Calculated properties

1. Zn3LaGe (No. 63), (010) face: r2SCAN (remark: on the Ge side of (010), N next to La, H to Ge and La) r2SCAN NH3(g) dissociative chemisorption barrier 0.12 eV, E_a(NH3* dissociation, r2SCAN) 0.88 eV, transition-state (TS) energy for NH3 splitting at the r2SCAN level 0.119 eV, r2SCAN energy of NH3 fragments coadsorbed on neighboring sites -0.96 eV
2. Cu5GeO4 (No. 14): HSE06 theoretical E_g (direct) 1.72 eV, theoretical fundamental gap including spin–orbit effects 1.57 eV, density ρ 6.18 g cm⁻³, energy relative to competing phases 168 meV atom⁻¹
3. Mn5O8 (No. 12): HSE06 (on a learned potential's structures, which DFT didn't relax again where its forces were small, with any size correction from that potential's own relaxations, and in HSE06's lattice) HSE06 migration barrier of interstitial Cu along the lowest-energy path 0.199 eV
4. GaZnAgTe3 (No. 122): r2SCAN electronic dielectric permittivity ε_el (r2SCAN meta-GGA) 9.29
5. SrCaC2O6 (No. 26): HSE06 (remark: with a line 91% as strong at 1125 cm⁻¹) wavenumber of the strongest Raman band above 50 cm⁻¹ at the HSE06 level 258 cm^-1
6. Hf3CaN4 (No. 194), (0001) face: r2SCAN (remark: on (0001), with the saddle 0.30 eV below the gas) r2SCAN H2O(g) dissociative chemisorption barrier 0.00 eV
7. GaNiFe6N2 (No. 225): r2SCAN magnetization M 1.54 μB/atom
8. antiperovskite InLu3N, (110) face: r2SCAN surface formation energy 1.59 J/m2
9. CsCl-type AlNi, (110) face: RPBE (remark: on (110), next to Al and Ni) RPBE energy of H2 fragments coadsorbed on neighboring sites -0.18 eV
10. Mn2SmGe2 (No. 139): r2SCAN density ρ 7.23 g cm⁻³, energy relative to competing phases -111 meV atom⁻¹, DOS at the Fermi level 0.47 per eV per atom
11. Mg4Ag3Sn (Im-3m): r2SCAN theoretical band-gap energy 0.00 eV
12. BeCu2SiTe4 (No. 82): HSE06 theoretical band-gap energy 1.35 eV
13. PdBaGe (No. 198): r2SCAN enthalpy of formation -0.82 eV/atom
14. GdTlK2I6 (No. 5): an estimate of Ce³⁺'s light (r²SCAN+U ΔSCF and a learned potential's force constants, scaled to measurement) estimated Ce³⁺ 5d→4f emission energy 3.15 eV
15. Cr2SiO4 (No. 70): HSE06 mean atomic volume 11.1 A^3/atom; vs expt.: volume = 10.89 Å³/atom (diffraction)
16. Pd5Sr (No. 191): LDA average energy of a set of vacancies 1.43 eV